Simulation summary

Calculations on the rhombohedral NiTeS$_{2}$ (11$\bar{2}$0) surface in R$\bar{3}$m (5.1 Å film) with PBEsol yield an average DOS within approximately ±0.2 eV of the Fermi level of 0.550 states/eV per atom.
Calculations on tetragonal CoAg$_{2}$Ba$_{2}$O$_{2}$Se$_{2}$ in I4/mmm with N12 yield an average DOS within approximately ±0.2 eV of the Fermi level of 0.486 states/eV per atom, a spin polarisation near the Fermi level of -72.84 % and a highest spin magnetic moment among all atomic sites of 1.879 Bohr magnetons. Experiment gives CoAg2Ba2O2Se2 (I4/mmm) an ordered moment of 3.97 μB (for Co, 5 K, powder neutron diffraction).
With r²SCAN, we obtain for the (10-10) surface of TiCu2Al in P63/mmc (7.1 Å film) an average DOS within approximately ±0.2 eV of the Fermi level of 0.724 states/eV per atom.
With LDA, we obtain for MgTa4Rh5 in P4/mmm an average DOS within approximately ±0.2 eV of the Fermi level of 0.806 states/eV per atom.